Computed values

fcc nickel / r²SCAN / density of states within about 0.2 eV of the Fermi energy 1.321 states/eV per atom / average band velocity magnitude at E_F 3.336 10⁵ m/s / spin polarisation in the vicinity of the Fermi level -77.92 % / maximum atom-resolved spin moment 0.739 μ_B; vs measured: ordered moment 0.62 μB (for Ni, neutron scattering)
hexagonal Laves phase Fe2Hf / GGA-PBEsol / total magnetic moment per atom 0.92 μ_B/atom; vs measured: Fe2Hf (MgCu2 type, Fd-3m): saturation moment per atom 0.973 μB
YLuAl2O6 in I-42m / PBE0@PBE / calculated band gap 6.40 eV
rhombohedral Zn4MgS5 in R3m, -1.5% biaxial strain in the (0001) plane / PBE+D3(BJ) / calculated band gap 2.19 eV